Computed values

Within DFT-PBE, HfO₈Zr₃ (C2/c) is found to have an electron band mass of 0.80 m0.
Within DFT-PBE, AuCl₆Cs₂Na (I4/mmm) (+1.2% biaxial strain in the (110) plane) is found to have an electron band mass of 1.92 m0.
Within DFT-PBE, GeO₇SiY₂ (Cm) is found to have an electron band mass of 0.49 m0.
InGaP2 (P3m1) was studied in DFT-PBEsol, where its electron band mass equals 0.06 m0. When InGaP2 (alloy, F-43m) is measured, the electron mass is 0.092 m_e (film, optically detected cyclotron resonance).
GeSiN2O (Cc) (+1.5% biaxial strain in the (010) plane) was studied in DFT (LDA), where its electron band mass equals 0.46 m0.
Within DFT (LDA), fluorite CaF₂ (+1% biaxial strain in the (111) plane) is found to have an electron band mass of 0.55 m0.
HfO₅W (Pmc2₁) was studied in DFT (LDA), where its electron band mass equals 1.56 m0.
Within GFN1-xTB (tight binding), Ag5FBr4 (I4/mmm) is found to have an electron band mass of 0.87 m0.
Al3P2As (Pmm2) (+1.2% shear strain between [001] and [100]) was studied in DFT (LDA), where its electron band mass equals 0.30 m0.
Ba2TiSnO6 (Pmm2) (at 6 GPa) was studied in DFT-PBE, where its electron band mass equals 0.36 m0.
Within DFT-PBE, O₇ScTi₂Y (C2) (+2% uniaxial strain along [100]) (remark: doubtful) is found to have an electron band mass of 3.59 m0.
Within DFT-r2SCAN, Pb₆Se₇Zn (R3̄m) is found to have an electron band mass of 0.23 m0.
AlGa₄InSb₆ (R3) was studied in r2SCAN+D4 (remark: doubtful: the gap is so narrow that the bands may be inverted), where its electron band mass equals 0.04 m0.
Al₂SSe (P6̄m2) was studied in DFT (LDA), where its electron band mass equals 0.48 m0.
Within DFT (LDA), w-BN is found to have an electron band mass of 0.42 m0.
Within DFT-PBE, Al₃GaN₄ (P4̄3m) (+5.4% shear strain between [001] and [110]) is found to have an electron band mass of 0.43 m0.
Mg₃S₅Zn₂ (I4/mmm) was studied in DFT-r2SCAN, where its electron band mass equals 0.61 m0.
Within DFT (LDA), Cd₃Se₄Zn (Pm) (+2.4% uniaxial strain along [100], other dimensions held) is found to have an electron band mass of 0.05 m0.
Within DFT-PBE, Ge7Si3 (R3m) (remark: doubtful) is found to have an electron band mass of 0.13 m0.
Within DFT-r2SCAN, PbSnAs2 (R3m) (remark: doubtful) is found to have an electron band mass of 0.38 m0.
Within PW91, an atomically thin sheet of Ga₂SSe (+2% uniaxial strain along a shortest lattice vector) is found to have an electron band mass of 0.19 m0.
Within DFT-PBEsol, monoclinic Ba₂BiO₆Ta is found to have an electron band mass of 0.45 m0.
S₃Ti (P2₁/m) (+1.5% biaxial strain in the (001) plane) was studied in PBE+D3(BJ), where its electron band mass equals 0.89 m0.
Pb2MoO5 (C2/m) (+1% uniaxial strain along [010]) was studied in DFT (LDA) (remark: doubtful), where its electron band mass equals 1.27 m0.